Simulation summary

WSSe [P3m1], nanosheet, 4 layers / PBE+D3(BJ) / calculated band-gap energy 0.00 eV; vs measured: WSSe (P3m1): optical gap = 1.84 eV (film, 1 layer, photoluminescence band centre)
α-quartz GeO2 [P3221] / PBE / calculated band-gap energy 3.63 eV; vs measured: band gap = 6.6 eV (hexagonal, quartz type)